First-principles data

PbBi (space group P4/mmm), (110) surface, 10.0 Å film by GGA-PBE => electron work function 3.67 eV
tetrataenite (NiFe), (101) face, 16.5 Å thin film by GGA-PBE => electron work function 4.87 eV
monoclinic Hf4PtCd(100) (space group C2/m), 17.3 Å thin film by GGA-PBE => electron work function 4.16 eV
omega-phase titanium(0001), 10.4 Å thin film by GGA-PBE => electron work function 3.59 eV [measured: Ti (P63/mmc): work function 4.6 eV ((0001) face)]